First-principles data

According to MEAM (force field), MnFe2 (P-3m1) has a bulk modulus B of 147 GPa.

According to GFN1-xTB (tight binding), tetragonal PbGeSi14 (P-4m2, No. 115) has an elastic stiffness c44 of 48.25 GPa, a VRH Poisson's ratio of 0.283, a polycrystalline longitudinal elastic wave velocity vl of 6.471 km/s, an isotropic aggregate VS of 3.562 km/s and a ΘD (elastic) of 414.7 K.

At the DFT-PBEsol level, tetragonal Ag4VO4 (I-4, No. 82) (+1% biaxial strain in the (100) plane) (remark: doubtful) shows a mean density of states in a window of roughly ±0.2 eV centred on EF of 0.224 states/eV per atom.

At the DFT-PBEsol level, TiAgGe (I4/mmm) shows a density of 7.742 g/cm^3, an average nearest-neighbor distance of 2.575 angstrom, a lattice constant a of 3.751 angstrom, a c-axis length of 13.92 angstrom and a mean bond length between the Ti site and its 5 nearest neighbours of 2.653 angstrom.

According to DFT (r2SCAN), CoAl5 (P4/mmm) has a mean density of states in a window of roughly ±0.2 eV centred on EF of 0.385 states/eV per atom.

At the DFT-PBE level, MgZnO2 (Cmmm) (+1.6% biaxial strain in the (001) plane, other dimensions held) (remark: without LO-TO splitting) shows an ω_max(Γ) of 555 cm-1.

In the lab, TaC (Fm-3m) shows a volume of 11.04 Å³/atom (diffraction). According to DFT-PBE, TaC (P-62m) has a volume per atom of 12 Å³/atom.

At the PBEsol+D3(BJ) level, Al5P3As2 (I-4m2) shows a lowest ω_opt(Γ) (< 0 if imaginary) of 76.93 cm-1.

According to DFT-PBEsol, rhombohedral Cd3Zn2Se5 (R3m, No. 160) (+0.5% biaxial strain in the (11-20) plane) has a volume per atom of 26 Å³/atom.

According to DFT-PBEsol, cubic Rb4TiSe4 (P-43m, No. 215) (on the lattice of Cs4TiSe4) (remark: without LO-TO splitting) has an ω_max(Γ) of 321 cm-1.

At the DFT-PBE level, rhombohedral Lu2Fe17C3 (R-3m, No. 166) shows a magnetic moment of 1.5 μB/atom.

According to DFT (r2SCAN), WC-type NbN (P-6m2, No. 187) (+1% biaxial strain in the (0001) plane, other dimensions held) has a mean density of states in a window of roughly ±0.2 eV centred on EF of 0.086 states/eV per atom, a ΔE vs. the undeformed cell of 5.330 meV atom⁻¹ and a mean biaxial stress (tension positive) of 7.782 GPa.

According to DFT-PBEsol, monoclinic AuGaO3 (C2/c, No. 15) (remark: doubtful) has a directionally averaged hole effective mass (harmonic mean) of 1.095 m0.

At the DFT-PBEsol level, monoclinic In3AlN4 (Pm, No. 6) shows an average electron effective mass of 0.07 m0.

According to DFT-PBEsol, monoclinic Sn2TiGeS4Se4 (C2, No. 5) has a formation energy per atom of -0.4 eV/atom.

At the DFT-PBEsol level, a 2D sheet of InS (-2.4% uniaxial strain along a shortest lattice vector) shows an electron affinity χ of 4.4 eV.